orthorhombic iron antimonate in #65, gap: own, wavelength: 365, period: 100, width: 30, height: 150 by r2SCAN+U, with independent particles → film's refractive index n at 365 nm 2.73, film's extinction coefficient k at 365 nm 0.52
tetragonal lead titanate in #99 by MPB, on r2SCAN with the gap of HSE06 → shortest wavelength at which a waveguide's dispersion is anomalous 595 nm
GdRu3B2 in P6/mmm by Meep, on r2SCAN → wire-grid extinction ratio at 248 nm 27.3 dB, wire-grid transmittance at 248 nm 45 %
TaFeGe in Pnma by PBEsol → net moment 0.00 μB/atom
orthorhombic Ca2O4Zr in #55 by a fit to the RPA's screening (on r2SCAN's bands) → inverse range of the screening 1.43 Å⁻¹
rhombohedral As4CdGa4S in #160 by HSE06+D3 → theoretical band gap 1.47 eV
monoclinic As4Ca2Si2Sr in #15 by r²SCAN → net moment 0.00 μB/atom
Cu2Al2Se3S in C2 by r2SCAN+rVV10 → bulk modulus 79 GPa
tetragonal Gd2Ni2O5 in #123 by r2SCAN+U → shear modulus 58 GPa, Young's modulus 153 GPa
chalcopyrite silver gallium selenide in #122 by HSE06 with spin-orbit coupling where it matters, over all directions → mean electron mass 0.13 m_e
Ba3Ge2N2 in P21/m by r2SCAN+rVV10 → energy of formation -0.81 eV/atom
rhombohedral GaO6TlZn3 in #160 by r²SCAN → net moment 0.00 μB/atom
cubic NTl2Y6 in #225 by r²SCAN → theoretical band gap 0.00 eV
cubic Al2CuTc in #225 by r²SCAN → net moment 0.00 μB/atom
monoclinic Ba3CaPd in #8 by r²SCAN → largest atomic moment 0.06 μB, magnetisation 0.00 T, size of the spin polarisation at Fermi level 0.00 %, lead of parallel spins over the best other order -13 meV per magnetic atom
ScTiN2 in R-3m by PBEsol → shear modulus 193 GPa, Young's modulus 463 GPa
Cu2MgSiSe4 in I-42m by strained cells' levels (r2SCAN, without spin-orbit coupling) → holes' deformation potential 0.9 eV
orthorhombic CuSi4Ti2 in #63 by phonons alone in PBEsol, at 300 K → mean free path of electrons at 300 K 9.0 nm
monoclinic Cd2SSe2Zn in #8, temperature: 300 by HSE06 → lattice thermal conductivity in its best direction at 300 K by the Boltzmann equation in HSE06 8.30 W/(m K), mean lattice thermal conductivity with one isotope of each element at 300 K by the Boltzmann equation in HSE06 8.01 W/(m K), share of the heat-carrying phonons' scattering that is by four-phonon collisions at 300 K by the Boltzmann equation in HSE06 16.7 %, free path beyond which half of the heat is carried at 300 K by the Boltzmann equation in HSE06 193.5 nm, lattice thermal conductivity along a at 300 K by the Boltzmann equation in HSE06 8.28 W/(m K), lattice thermal conductivity along b at 300 K by the Boltzmann equation in HSE06 8.13 W/(m K)
orthorhombic Fe13Re3 in #38 by r²SCAN → largest atomic moment 2.77 μB, magnetisation 1.90 T, size of the spin polarisation at Fermi level 32 %, lead of parallel spins over the best other order 67 meV per magnetic atom
rhombohedral BiInSe3 in #160 by r2SCAN+rVV10 → bulk modulus 35 GPa
Ag8SiS6 in Pna21, (111) surface by r²SCAN → surface energy 0.39 J/m2
rhombohedral BiLaO3 in #161 by HSE06 → energy of formation -2.29 eV/atom
orthorhombic AsMg2N3 in #36, temperature: 300, grain: 40 by Boltzmann equation in r2SCAN → mean lattice thermal conductivity at 300 K by the Boltzmann equation in r2SCAN 43.24 W/(m K), lattice thermal conductivity in its worst direction at 300 K by the Boltzmann equation in r2SCAN 39.52 W/(m K), ratio of the best direction's lattice thermal conductivity to the worst's at 300 K by the Boltzmann equation in r2SCAN 1.24, mean width of the phonons, as a share of their frequency, at 300 K by the Boltzmann equation in r2SCAN 0.62 %, share of the lattice thermal conductivity that is tunnelling between modes at 300 K by the Boltzmann equation in r2SCAN 0.62 %, mean lattice thermal conductivity in grains of 40 nm at 300 K by the Boltzmann equation in r2SCAN 14.27 W/(m K)
cubic CGaSc3 in #221, (310)-oriented surface by r²SCAN → work function 3.11 eV
orthorhombic Au2Sc7Se2 in #44 by HSE06 → theoretical band gap 0.00 eV
hcp hafnium in #194, (11-22)-oriented surface by r²SCAN → work function 3.67 eV; vs experimental value: Hf (P63/mmc): work function = 3.9 eV (commercially pure, 0.2-3% Zr)
AgBi3 in Imm2 by r2SCAN+rVV10 → net moment 0.00 μB/atom
Ge3P4 in I-42m, temperature: 600, bands: hse06, carriers: electrons, doping: 19 by AMSET without the carriers' screening of phonons (r2SCAN's bands fitted to HSE06's, with spin-orbit coupling) → mobility of electrons at 600 K by AMSET 291 cm²/(V s), mobility of electrons at 600 K by AMSET along the second-best axis 217 cm²/(V s), share of polar phonons in the pure crystal's scattering of electrons at 600 K 90 %, rate at which polar phonons scatter electrons in the pure crystal at 600 K 14.9 per ps, mobility with 10¹⁹ electrons per cm³ at 600 K by AMSET 170 cm²/(V s), conductivity with 10¹⁹ electrons per cm³ at 600 K by AMSET 272 S/cm
CaF2 in Fm-3m by r²SCAN → volume 13.4 Å³/atom; vs experimental value: volume = 13.59 Å³/atom (diffraction)
cubic MgRhSb in #216 by r²SCAN → theoretical band gap 0.00 eV
orthorhombic Pb3SnTe4 in #65 by r2SCANh → net moment 0.00 μB/atom